Computed values

When Al₂InN₄Sc (P3m1) is calculated with PET-MAD-S 1.6 (machine-learned potential), the volume is 12.6 Å³/atom.

When PbScO3 (Pm-3m) is calculated with DFT (PBEsol), the energy of formation is -2.01 eV/atom.

We ran MACE-MPA-0+D3(BJ) (machine-learned potential) on cadmium monoantimonide (CdSb) (Pbca) and found that its volume is 28.8 Å³/atom. When it is measured, the volume is 28.46 Å³/atom (diffraction).

When Bi₄GeTe₇ (P3̄m1) (under 4 GPa pressure) is calculated with rev-vdW-DF2, the volume is 30.6 Å³/atom.